crystal, space group, system, observed, theory, remark, total magnetic moment per atom [Bohr magnetons per atom]
FeCoPt2, Cmmm, -, -, r2SCAN, -, 1.52
ScZrMnCo, P4mm, -, -, LDA, -, 0.16
tetragonal CrZrN₂, "P4/mmm, No. 123", keeping the ZrTiN₂ lattice, -, PW91, -, 0.72
bcc Fe, "Im3̄m, No. 229", -, saturation moment per atom = 2.2 μB (bcc), r2SCAN, -, 2.65
tetragonal NiBiO₂S, "P4mm, No. 99", -, -, r²SCAN+rVV10, -, 0.28
tetragonal Ni₂Fe₃, "P4/mmm, No. 123", -, "Fe0.6Ni0.4 (alloy, Fm-3m): saturation moment per atom = 1.8 μB (experimental value quoted from Swartzendruber et al.)", vdW-DF-cx, -, 1.69
SrGd2Si2Se8, Cc, -, -, PBE+U, -, 0.00
CrSnTe₃, -, 2D sheet, -, PBEsol, -, 0.60
tetragonal Ga₈Mn₄La, "I4/mmm, No. 139", -, -, PBE, -, 0.70
tetragonal Pd₂PtFe₉, "P4/mmm, No. 123", -, -, rev-vdW-DF2, -, 2.08
A-Gd₂O₃, -, ε_biax = +2% in the (0001) plane, -, r2SCAN, -, 2.80
monoclinic Fe₂CdSr₃O₆, "C2/m, No. 12", ε_biax = +1.6% in the (100) plane, -, SCAN, -, 0.64
tetragonal Ni₃Co₂Fe₅, "P4/mmm, No. 123", -, -, PBEsol, -, 1.74
NiTa2O6, P-1, -, -, vdW-DF-C09, -, 0.22
pyrochlore Mn₂Sc₂O₇, -, -, -, r2SCAN, -, 0.55
orthorhombic Mn₂CdP₂O₁₀, "Fddd, No. 70", -, -, r2SCAN, -, 0.40
orthorhombic IrCaO₃, "Cmcm, No. 63", ε_biax = +1.6% in the (001) plane, "unstrained IrCaO3 (Cmcm): saturation moment per atom = 0.008 μB (polycrystal, 5 K, SQUID magnetometry)", PBE, -, 0.00
cubic V₂AlO₄, "Fd3̄m, No. 227", Imma input geometry, -, WC, not the ground state, 0.57
C14 Laves phase Fe₂Ti, "P6₃/mmc, No. 194", "-2.4% biaxial strain parallel to (0001), zero out-of-plane strain", -, RPBE, doubtful, 0.87
Ba2FeSnO6, P4/mmm, "-2.25% uniaxial strain along [001], other dimensions held", -, PBEsol, -, 0.35
trigonal V₅Ba₅O₁₄, "P3̄m1, No. 164", -, -, r2SCAN, -, 0.21
cubic WNiPb₂O₆, "Fm3̄m, No. 225", -, -, HSE06, -, 0.20
tetragonal FeBiO₃, "P4mm, No. 99", "+1.6% biaxial strain parallel to (001), zero out-of-plane strain", "FeBiO3 (perovskite): saturation moment per atom = 0.01 μB (in a saturating field, 5 K, weak ferromagnetism of canted antiferromagnet, epitaxial film, SQUID magnetometry)", vdW-DF, -, 0.00
trigonal NiCo₄Fe, "P3m1, No. 156", ε_biax = -0.5% in the (0001) plane, -, r2SCAN, -, 1.70